ordered In0.25Ga0.375Al0.375P (#6) / r²SCAN+rVV10 / theoretical maximum bandgap in the neighbourhood of the Fermi energy: 1.709 eV / theoretical energy gap between occupied and unoccupied states: 1.709 eV
PbN2S2 (#19) / HSE06 / theoretical maximum bandgap in the neighbourhood of the Fermi energy: 1.764 eV / theoretical energy gap between occupied and unoccupied states: 1.764 eV
cubic In2O3 / GW (G₀W₀@HSE06) / theoretical maximum bandgap in the neighbourhood of the Fermi energy: 2.693 eV / theoretical energy gap between occupied and unoccupied states: 2.693 eV; vs measured: band gap = 2.61 eV (indirect)
NaSrAs (F-43m), neutral Sr vacancy, 24-atom cell / HSE06 / theoretical maximum bandgap in the neighbourhood of the Fermi energy: 1.144 eV / theoretical energy gap between occupied and unoccupied states: 0.000 eV / total spin magnetic moment of the cell: 2 μB / maximum spin magnetic moment on a single atom: 0.212 μB
Cd4Zn2Se3Te3 (#156) / HSE03 / theoretical maximum bandgap in the neighbourhood of the Fermi energy: 0.978 eV / theoretical energy gap between occupied and unoccupied states: 0.978 eV
LuVO4 (#15), Au_Lu defect, substituted fraction x = 1/4 / r²SCANh / theoretical maximum bandgap in the neighbourhood of the Fermi energy: 2.265 eV / theoretical energy gap between occupied and unoccupied states: 2.265 eV; vs measured: LuVO4 (I41/amd): optical gap = 3.76 eV (at an unstated temperature, by optical absorption, on a single crystal)
MgCd4Hg3S8 (P3m1) / HISS / theoretical maximum bandgap in the neighbourhood of the Fermi energy: 1.766 eV / theoretical energy gap between occupied and unoccupied states: 1.766 eV
monoclinic AgCNS, Te_S defect, substituted fraction x = 1/8 / HLE17 / theoretical maximum bandgap in the neighbourhood of the Fermi energy: 3.223 eV / theoretical energy gap between occupied and unoccupied states: 3.223 eV; vs measured: AgCNS (C2/c): band gap = 3.4 eV (powder, nanostructure, diffuse reflectance)